Calculations on Ba6Ag2Zn (Fmmm) with DFT (r2SCAN) yield a calculated energy band gap of 0.0 eV.
With hybrid DFT (HSE06), we obtain for Zn<sub>2</sub>CdMg<sub>2</sub>Te<sub>5</sub> (No. 5) a calculated minimum direct energy gap of 2.52 eV.
With DFT (r2SCAN), we obtain for the (112) face of Ag<sub>2</sub>CeSi<sub>2</sub> (No. 139) a vacuum work function of 4.1 eV.
Calculations on the (10-13) face of Hf<sub>2</sub>ScN<sub>3</sub> (No. 164) with r2SCAN+rVV10 yield a vacuum work function of 2.8 eV.
With r2SCANh, we obtain for palmierite-type Nb<sub>2</sub>Ba<sub>3</sub>O<sub>8</sub> a calculated minimum direct energy gap of 6.20 eV, a density of 5.34 g/cm3 and a ΔE vs. competing phases of 26 meV per atom.
With DFT (r2SCAN), we obtain for wurtzite-stannite HgCu<sub>2</sub>GeS<sub>4</sub> (No. 31) a mean atomic volume of 20 A^3/atom. In experiments on HgCu2GeS4 (I-42m), the volume is 19.84 Å³/atom (diffraction).
Calculations on the (11-20) face of Ba<sub>3</sub>SeO<sub>6</sub> (No. 148) with DFT (r2SCAN) yield an IP of 5.3 eV.
With r2SCAN+rVV10, we obtain for the (10-1) face of Y<sub>6</sub>C<sub>2</sub>N (No. 12) a surface energy of 1.4 J m-2.
With hybrid DFT (HSE06), we obtain for GaIn<sub>2</sub>Ag<sub>3</sub>Se<sub>6</sub> (No. 5) a calculated minimum direct energy gap of 1.09 eV, a density of 5.58 g/cm3 and a ΔE vs. competing phases of 2 meV per atom.
With r2SCAN+rVV10, we obtain for CrAsSe<sub>3</sub> (No. 12) (remark: without scattering by spins) a κ<sub>ph</sub>,a (300 K, r2SCAN BTE) of 1.65 W m⁻¹ K⁻¹, a lattice thermal conductivity along the b axis at 300 K (BTE, r2SCAN) of 5.61 W m⁻¹ K⁻¹, a κ<sub>L</sub> along c at 300 K (r2SCAN-BTE) of 5.44 W m⁻¹ K⁻¹, a directionally averaged lattice thermal conductivity κ<sub>l</sub> at 300 K for a monoisotopic composition (Peierls–Boltzmann equation, r2SCAN) of 4.02 W m⁻¹ K⁻¹ and a highest principal lattice thermal conductivity (LTC) at 300 K from an r2SCAN phonon BTE calculation of 5.61 W m⁻¹ K⁻¹.
With HSE06 with spin-orbit coupling, we obtain for rhombohedral Sb2Te3 (R-3m) a bandgap calculated using HSE06 with SOC of 0.18 eV and an E<sub>inv</sub> (HSE06, negative for inverted bands) of -0.26 eV.
Calculations on AuOsSc<sub>2</sub> (No. 225) with DFT (r2SCAN) yield a mean atomic volume of 18 A^3/atom.
With r2SCAN+rVV10, we obtain for MgCd2Se3 (Cmc21) a calculated energy band gap of 1.8 eV.
Calculations on the (100) surface of PdSe (P42/m) with DFT (r2SCAN) yield a vacuum work function of 5.3 eV.
Calculations on Ti<sub>2</sub>ZrO<sub>6</sub> (No. 1) with DFT (r2SCAN) yield a net magnetization of 0.0 μB/atom.
Calculations on Ba2AlV2F11 (P32) with r2SCAN+U (remark: without LO-TO splitting) yield a top zone-centre optical mode of 720 cm^-1.